DFT results

crystal, space group, case, measured, theory, result
cubic barium zirconium oxide, Pm-3m, -, "density = 6.26 g/cm³ (cubic, theoretical density)", r²SCAN, density 6.18 g/cm³; energy above competing phases -52 meV/atom; cohesive energy 6.85 eV/atom
Ba3(BO3)As, P63/mmc, -, -, "diffusion Monte Carlo on cohesion (with LDA's fixed nodes, against r2SCAN)", correction by diffusion Monte Carlo to the cohesive energy -0.02 eV per atom
MgCu4Sn, F-43m, -, -, r²SCAN, theoretical band gap 0.00 eV
PtCu2, P-3m1, -, -, r²SCAN, density 13.70 g/cm³; energy above competing phases 56 meV/atom; cohesive energy 4.60 eV/atom; states at Fermi level 0.34 per eV per atom
Ag3HfTe4, P-43m, -, -, r2SCAN+rVV10, energy of formation -0.32 eV per atom
magnesium hydroxide fluoride, Pnma, -, volume = 9.10 Å³/atom (diffraction), the RPA on the volume (on r2SCAN's orbitals), volume by the RPA 9.01 Å³ per atom
NiAsO3, P-31m, (0001) facet, -, r2SCAN+U, work function 5.89 eV
half-Heusler LiMgSb, -, (110) facet, -, r²SCAN, ionization potential 4.60 eV
Mn17Fe12, I-43m, -, -, r²SCAN, bulk modulus 95 GPa
MnPt4, I4/m, -, -, r²SCAN, volume 15.1 Å³ per atom
CdIn4Sb4Se, R3m, -, -, r2SCAN+rVV10, density 5.64 g/cm³; energy above competing phases 18 meV/atom; cohesive energy 2.87 eV/atom
chalcopyrite zinc silicon diarsenide, -, -, -, "r2SCAN, without spin-orbit coupling, averaged at 300 K, over all directions", mean hole mass 0.35 mₑ
Sr2ZnTeO6, C2/m, -, "band gap = 4.14 eV (powder, 298 K, diffuse reflectance)", G0W0 with spin-orbit coupling, theoretical band gap 4.11 eV
LaCo2Ge2, I4/mmm, -, -, r²SCAN, net moment 0.00 μB per atom
Mn5Fe, Cmmm, -, -, "PBEsol+DMFT at 600 K with a fixed double counting, paramagnetic", paramagnet's gap by DMFT 0.0 eV; largest instantaneous local moment along one axis by DMFT 3.45 μB; paramagnet's largest lasting local moment along one axis by DMFT 3.17 μB
AsSe2, C2, -, -, r²SCAN, net moment 0.00 μB per atom